{"formula": "D022 NbPd₃", "case": "Hf-on-Nb substitution, 1 out of 9", "xc": "r²SCAN", "cell parameter a [angstrom]": 3.909, "unit-cell parameter c [angstrom]": 8.029, "mean dopant-site bond length (CN = 12) [angstrom]": 2.811, "volume change per atom [%]": 0.435}
{"formula": "LiNbO3-type ZnTiO3", "sg": "R3c", "case": "Ir substituting for Ti, 1 in 8", "xc": "r²SCAN", "cell parameter a [angstrom]": 5.098, "unit-cell parameter c [angstrom]": 13.71, "mean dopant-site bond length (CN = 3) [angstrom]": 1.992, "volume change per atom [%]": 0.284}
{"formula": "Fe6GaAl", "sg": "P4/mmm", "xc": "r²SCAN", "cell parameter a [angstrom]": 3.644, "unit-cell parameter c [angstrom]": 7.279}
{"formula": "GaIn₅PSb₅", "sg": "Cm, monoclinic", "case": "Ge-on-In substitution (site 1 of 5), 1 out of 15", "xc": "r²SCAN", "cell parameter a [angstrom]": 14.88, "cell parameter along the b axis [angstrom]": 4.497, "unit-cell parameter c [angstrom]": 12.77, "mean dopant-site bond length (CN = 4) [angstrom]": 2.736, "volume change per atom [%]": -0.521}
{"formula": "gallium niobate (GaNbO₄)", "sg": "C2/m, monoclinic", "case": "Pb-on-Ga substitution, 1 out of 6", "xc": "r²SCAN", "cell parameter a [angstrom]": 12.81, "cell parameter along the b axis [angstrom]": 3.792, "unit-cell parameter c [angstrom]": 6.767, "mean dopant-site bond length (CN = 6) [angstrom]": 2.272, "volume change per atom [%]": 4.754}
{"formula": "FeIr₆Pt", "sg": "P4/mmm, tetragonal", "xc": "r²SCAN", "cell parameter a [angstrom]": 3.846, "unit-cell parameter c [angstrom]": 7.644}
{"formula": "hexagonal-diamond Ge", "sg": "P63/mmc", "observed": "Ge (P63/mmc): a = 3.986, c = 6.577 Å (nanostructure, synchrotron X-ray diffraction)", "xc": "r²SCAN", "cell parameter a [angstrom]": 3.993, "unit-cell parameter c [angstrom]": 6.600}
{"formula": "PtS₆SnZr", "sg": "Cm, monoclinic", "xc": "r2SCAN+rVV10", "cell parameter a [angstrom]": 18.28, "cell parameter along the b axis [angstrom]": 3.627, "unit-cell parameter c [angstrom]": 5.833}
{"formula": "Ag₂GeS₃", "sg": "Cmc2₁, orthorhombic", "case": "In-on-Ge substitution, 1 out of 6", "xc": "r²SCAN", "cell parameter a [angstrom]": 11.82, "cell parameter along the b axis [angstrom]": 7.033, "unit-cell parameter c [angstrom]": 6.528, "mean dopant-site bond length (CN = 4) [angstrom]": 2.472, "volume change per atom [%]": 1.061}
{"formula": "N₄NbTiZr₂", "sg": "P4mm, tetragonal", "case": "Cl-on-N substitution (next to 4 Nb, 1 Ti and 1 Zr), 1 out of 16", "xc": "r²SCAN", "cell parameter a [angstrom]": 3.206, "unit-cell parameter c [angstrom]": 9.022, "mean dopant-site bond length (CN = 6) [angstrom]": 2.519, "volume change per atom [%]": 3.733}
{"formula": "titanium monotelluride (TiTe)", "sg": "P4/nmm, tetragonal", "xc": "r2SCAN+D3(BJ)", "cell parameter a [angstrom]": 3.559, "unit-cell parameter c [angstrom]": 7.023}
{"formula": "TiCo8", "sg": "I4/mmm", "xc": "r²SCAN", "remark": "doubtful", "cell parameter a [angstrom]": 7.556, "unit-cell parameter c [angstrom]": 3.549}
{"formula": "Ga₄HfV₂", "sg": "I4/mmm, tetragonal", "observed": "a = 6.45, c = 5.2 Å (experimental value quoted from Grin et al.)", "xc": "r²SCAN", "cell parameter a [angstrom]": 6.405, "unit-cell parameter c [angstrom]": 5.148}
{"formula": "CoNi₅", "sg": "Cmmm, orthorhombic", "case": "Au-on-Ni substitution (site 2 of 3), 1 out of 30", "xc": "PBEsol", "cell parameter a [angstrom]": 3.491, "cell parameter along the b axis [angstrom]": 10.49, "unit-cell parameter c [angstrom]": 3.473, "mean dopant-site bond length (CN = 12) [angstrom]": 2.536, "volume change per atom [%]": 1.938}
{"formula": "Mg₂PbSe₄Sn", "sg": "Pmm2, orthorhombic", "xc": "HSE06", "cell parameter a [angstrom]": 4.035, "cell parameter along the b axis [angstrom]": 5.901, "unit-cell parameter c [angstrom]": 8.299}
{"formula": "scandium digermanide (ScGe₂)", "sg": "Fddd, orthorhombic", "xc": "r²SCAN", "cell parameter a [angstrom]": 5.290, "cell parameter along the b axis [angstrom]": 5.294, "unit-cell parameter c [angstrom]": 16.78, "mass per unit volume [g/cc]": 5.377, "mean nearest-neighbour distance [angstrom]": 2.639, "mean separation ⟨d⟩ between scandium and its 12 closest neighbors [angstrom]": 3.114}
{"formula": "BaCuSn₃", "sg": "I4mm, tetragonal", "xc": "PBEsol", "cell parameter a [angstrom]": 4.901, "unit-cell parameter c [angstrom]": 10.85, "mass per unit volume [g/cc]": 7.103, "mean nearest-neighbour distance [angstrom]": 2.826, "separation of the closest pair of atoms [angstrom]": 2.592}
{"formula": "B2 ruthenium monosilicide", "case": "Cr-on-Ru substitution, 1 out of 16", "xc": "r²SCAN", "cell parameter a [angstrom]": 2.910, "mean dopant-site bond length (CN = 8) [angstrom]": 2.450, "volume change per atom [%]": -0.675}
{"formula": "BiLiSr", "sg": "P4/nmm, tetragonal", "xc": "r²SCAN", "cell parameter a [angstrom]": 4.835, "unit-cell parameter c [angstrom]": 7.550}
{"formula": "Al₂In₅P₄Sb₃", "sg": "Cm, monoclinic", "xc": "r²SCAN", "cell parameter a [angstrom]": 7.423, "cell parameter along the b axis [angstrom]": 4.286, "unit-cell parameter c [angstrom]": 24.75}
{"formula": "Cu₂La₂O₅", "sg": "Pbam, orthorhombic", "case": "Ba-on-La substitution, 1 out of 8", "xc": "r²SCAN", "cell parameter a [angstrom]": 5.452, "cell parameter along the b axis [angstrom]": 10.61, "unit-cell parameter c [angstrom]": 3.895, "mean dopant-site bond length (CN = 10) [angstrom]": 2.810, "volume change per atom [%]": 1.341}
{"formula": "CaCuS₂ScTe", "sg": "Cmcm, orthorhombic", "case": "Br-on-Te substitution, 1 out of 6", "xc": "r²SCAN", "cell parameter a [angstrom]": 3.810, "cell parameter along the b axis [angstrom]": 13.53, "unit-cell parameter c [angstrom]": 10.51, "mean dopant-site bond length (CN = 2) [angstrom]": 2.700, "volume change per atom [%]": -0.228}
{"formula": "Pd5Ag2", "sg": "C2/c", "xc": "r²SCAN", "cell parameter a [angstrom]": 12.43, "cell parameter along the b axis [angstrom]": 4.870, "unit-cell parameter c [angstrom]": 7.216, "mass per unit volume [g/cc]": 11.38, "mean nearest-neighbour distance [angstrom]": 2.767, "cell angle beta (conventional cell) [deg]": 92.39}
{"formula": "Ge₁₁Sn", "sg": "Pm, monoclinic", "case": "P-on-Ge substitution (site 1 of 11), 1 out of 44", "xc": "r²SCAN", "cell parameter a [angstrom]": 7.058, "cell parameter along the b axis [angstrom]": 4.071, "unit-cell parameter c [angstrom]": 9.972, "mean dopant-site bond length (CN = 4) [angstrom]": 2.454, "volume change per atom [%]": 0.221}
{"formula": "Cd₃Hg₃S₄Te₂", "sg": "P3m1, trigonal", "xc": "r²SCAN", "cell parameter a [angstrom]": 4.326, "unit-cell parameter c [angstrom]": 21.26}
{"formula": "FeIr₇", "sg": "I4/mmm, tetragonal", "xc": "PBEsol", "cell parameter a [angstrom]": 5.379, "unit-cell parameter c [angstrom]": 7.610}
{"formula": "Al₂Ni₆Y₃", "sg": "Im3̄m, cubic", "case": "La-on-Y substitution, 1 out of 12", "xc": "r²SCAN", "cell parameter a [angstrom]": 8.904, "mean dopant-site bond length (CN = 12) [angstrom]": 3.025, "volume change per atom [%]": 0.756}
{"formula": "BaPdSr₂", "sg": "Cmcm, orthorhombic", "case": "Na-on-Sr substitution, 1 out of 12", "xc": "r²SCAN", "cell parameter a [angstrom]": 4.350, "cell parameter along the b axis [angstrom]": 14.35, "unit-cell parameter c [angstrom]": 10.58, "mean dopant-site bond length (CN = 2) [angstrom]": 3.362, "volume change per atom [%]": -1.533}
{"formula": "GeRuSm", "sg": "P4/nmm, tetragonal", "xc": "PBEsol", "cell parameter a [angstrom]": 4.269, "unit-cell parameter c [angstrom]": 6.710, "mass per unit volume [g/cc]": 8.800, "mean nearest-neighbour distance [angstrom]": 2.666, "separation of the closest pair of atoms [angstrom]": 2.484}
{"formula": "Ge₄P₄Ru", "sg": "P1, triclinic", "case": "S-on-P substitution (site 4 of 4), 1 out of 16", "xc": "r²SCAN", "cell parameter a [angstrom]": 5.096, "cell parameter along the b axis [angstrom]": 5.786, "unit-cell parameter c [angstrom]": 6.355, "mean dopant-site bond length (CN = 4) [angstrom]": 2.449, "volume change per atom [%]": 0.669}
{"formula": "Hf₂PtV₃", "sg": "R3̄m, rhombohedral", "case": "Zn-on-Pt substitution, 1 out of 4", "xc": "r²SCAN", "cell parameter a [angstrom]": 5.077, "unit-cell parameter c [angstrom]": 13.09, "mean dopant-site bond length (CN = 12) [angstrom]": 2.803, "volume change per atom [%]": -0.168}
{"formula": "YZn3P3", "sg": "P63/mmc", "xc": "r²SCAN", "cell parameter a [angstrom]": 3.972, "unit-cell parameter c [angstrom]": 19.78}